{"compound": "Zr2Ag", "space_group": "I4/mmm", "system": "-0.75% biaxial strain in the (001) plane", "method": "AM05", "calculated bandgap [eV]": 0.0}
{"compound": "ScCu", "space_group": "Pm-3m", "system": "lattice fixed to that of YCu", "method": "PBEsol", "calculated bandgap [eV]": 0.0, "measured": "unstrained ScCu (CsCl type, Pm-3m): band gap 0 eV (a metal, no gap)"}
{"compound": "AlBAs2", "space_group": "P-4m2", "method": "PBEsol", "calculated bandgap [eV]": 0.6}
{"compound": "zinc-blende GaP", "space_group": "F-43m", "system": "+1.6% biaxial strain in the (001) plane", "method": "GW (G0W0@PBE)", "calculated bandgap [eV]": 1.9, "measured": "unstrained GaP (zinc blende, F-43m): band gap 2.34 eV (10 K)"}
{"compound": "CsAu", "space_group": "Pm-3m", "system": "uniaxial strain ∥ [001]: -3.6%, transverse dimensions constant", "method": "HSE06@PBE", "calculated bandgap [eV]": 0.9, "measured": "unstrained CsAu (CsCl type, Pm-3m): optical gap 2.6 eV (298 K)"}
{"compound": "MoAlN2", "space_group": "P3m1", "method": "PBE", "calculated bandgap [eV]": 0.0}
{"compound": "Heusler YPd2In", "system": "lattice fixed to that of YAu2In", "method": "WC", "calculated bandgap [eV]": 0.0}
{"compound": "ScInAlN3", "space_group": "P3m1", "method": "PBEsol0", "calculated bandgap [eV]": 3.6}
{"compound": "KNaF2", "space_group": "P4/mmm", "method": "PBE0@PBE", "calculated bandgap [eV]": 8.6}
{"compound": "BeSO4", "space_group": "I-4", "system": "+1.2% biaxial strain in the (001) plane", "method": "PBEsol", "calculated bandgap [eV]": 7.0}
{"compound": "NaCl-type RbI", "system": "at p = 2 GPa", "method": "HSE06", "calculated bandgap [eV]": 5.3, "measured": "RbI (rocksalt, Fm-3m) at ambient pressure: band gap 6.1 eV"}
{"compound": "MoSeTe", "space_group": "R3m", "method": "HSE06@PBE", "calculated bandgap [eV]": 1.0}
{"compound": "antifluorite Li2Te", "space_group": "Fm-3m", "method": "r²SCAN", "calculated bandgap [eV]": 2.9}
{"compound": "B1 LiF", "method": "PBE", "calculated bandgap [eV]": 8.8, "measured": "band gap 13.6 eV (NaCl structure)"}
{"compound": "MgAl2Se4", "space_group": "Fd-3m", "method": "PBEsol", "calculated bandgap [eV]": 1.7}
{"compound": "ScAlN2", "space_group": "P4/nmm", "system": "ε_biax = +0.8% in the (001) plane", "method": "HSE03", "calculated bandgap [eV]": 1.1}
{"compound": "cubic BAs", "space_group": "F-43m", "system": "-1.2% biaxial strain in the (110) plane", "method": "GFN1-xTB (tight binding)", "calculated bandgap [eV]": 1.1, "measured": "unstrained BAs (zincblende, F-43m): band gap 1.82 eV"}
{"compound": "WMoGeSi", "space_group": "Pmm2", "method": "PBE", "calculated bandgap [eV]": 0.0}
{"compound": "LiBaBi", "space_group": "P63/mmc", "system": "lattice fixed to that of LiBaSb", "method": "HSE06@PBE", "calculated bandgap [eV]": 0.9}
{"compound": "Al4NAs3", "space_group": "I-42m", "method": "HSE06@PBE", "calculated bandgap [eV]": 1.4}
{"compound": "Ta2Nb3", "space_group": "R-3m", "system": "lattice fixed to that of Ta2Mo3", "method": "PBE+rVV10L", "calculated bandgap [eV]": 0.0}
{"compound": "AlBNP", "space_group": "P3m1", "system": "ε_biax = +1.6% in the (0001) plane", "method": "PBE", "calculated bandgap [eV]": 1.2}
{"compound": "AlBN2", "space_group": "R3m", "method": "GW (G0W0@PBE)", "calculated bandgap [eV]": 4.6}
{"compound": "Mg2HgSSe2", "space_group": "I-4m2", "system": "lattice fixed to that of Cd2HgSSe2", "method": "HSE06@PBE", "calculated bandgap [eV]": 1.8}